Q: What does r2SCAN+rVV10 give for MgHgS₂ [R3m]?
A: The cell volume per atom is 21.7 Å^3/atom.

Q: What does PET-OMat-S (machine-learned potential) give for Ir2PtNiSi4 [Pm]?
A: The cell volume per atom is 14.3 Å^3/atom.

Q: What does DFT (r2SCAN) give for BiP₃Se₂Te₄ [Imm2] (P = 4 GPa)?
A: The cell volume per atom is 23.9 Å^3/atom.

Task: estimate the DFT-LDA result for Ga₃Al₃N₄Sb₂ [P3m1] (P = 4 GPa).
Answer: cell volume per atom 14.3 Å^3/atom

Task: estimate the DFT-LDA result for RhCo [R3̄m] (P = 3 GPa) (remark: doubtful).
Answer: cell volume per atom 11.6 Å^3/atom

Task: estimate the DFT-LDA result for ZnSnO2 [P4mm].
Answer: cell volume per atom 14.4 Å^3/atom

Task: estimate the DFT (PBEsol) result for InVO₃ [R3c] (uniaxial strain ∥ [0001]: -1.2%).
Answer: cell volume per atom 11.0 Å^3/atom

Q: What does optB88-vdW give for Al₄P₃As [Amm2]?
A: The cell volume per atom is 21.9 Å^3/atom.

Task: estimate the GFN1-xTB (tight binding) result for 2H-NbSe2 [P63/mmc] (-1% biaxial strain in the (0001) plane) (remark: doubtful: it relaxed to a cell whose proportions differ from the given one's by over 8%).
Answer: cell volume per atom 17.2 Å^3/atom
When unstrained NbSe2 (P63/mmc) is measured, the volume is 21.44 Å³/atom (diffraction).

Task: estimate the PET-OMat-S (machine-learned potential) result for PtPdGeSi [Pmc2₁].
Answer: cell volume per atom 16.0 Å^3/atom

Q: What does PBE+D3(BJ) give for zinc-blende CuCl [F-43m] (-1.5% biaxial strain in the (110) plane)?
A: The cell volume per atom is 19.0 Å^3/atom.
In experiments on unstrained CuCl (F-43m), the volume is 19.90 Å³/atom (diffraction).

Task: estimate the DFT (PBE) result for InAlPAs [Pmm2].
Answer: cell volume per atom 24.9 Å^3/atom

Q: What does DFT-LDA give for GeSiP2 [P3m1]?
A: The cell volume per atom is 22.5 Å^3/atom.

Q: What does MACE-MPA-0 (machine-learned potential) give for Sc₂GeTiO₇ [Cm]?
A: The cell volume per atom is 13.2 Å^3/atom.

Q: What does PET-OMat-S (machine-learned potential) give for Ta₂NbN₃ [Imm2] (uniaxial strain ∥ [001]: +1.2%)?
A: The cell volume per atom is 11.1 Å^3/atom.

Task: estimate the RPBE result for YScN₂ [P4/mmm].
Answer: cell volume per atom 13.5 Å^3/atom

Q: What does SevenNet-0 (machine-learned potential) give for InGaAl2O6 [R32] (R32 order with 100% unlike pairs)?
A: The cell volume per atom is 10.2 Å^3/atom.

Q: What does DFT (PBEsol) give for GeSi₃O₈ [C2] ((001) biaxial strain, ε = -2.4%)?
A: The cell volume per atom is 14.0 Å^3/atom.

Task: estimate the DFT (r2SCAN) result for HgCuAs [P4/nmm] (P = 6 GPa).
Answer: cell volume per atom 17.3 Å^3/atom

Task: estimate the PET-MAD-S 1.6 (machine-learned potential) result for Hg₂SSe [P4̄m2] (uniaxial strain ∥ [001]: +1%).
Answer: cell volume per atom 28.0 Å^3/atom

Q: What does DFT (PBE) give for SnSiO₄ [P4̄2₁m]?
A: The cell volume per atom is 10.2 Å^3/atom.

Q: What does PET-MAD-S 1.6 (machine-learned potential) give for Li₂SrTa₂Te₇ [I4/mmm]?
A: The cell volume per atom is 29.0 Å^3/atom.

Task: estimate the DFT (PBEsol) result for Sr2MgMoO6 [I4/m] (-2.4% uniaxial strain along [100]).
Answer: cell volume per atom 12.0 Å^3/atom
When unstrained Sr2MgMoO6 (P-1) is measured, the volume is 12.27 Å³/atom (diffraction).

Task: estimate the DFT (PBEsol) result for ZrHfO4 [Pnc2].
Answer: cell volume per atom 12.2 Å^3/atom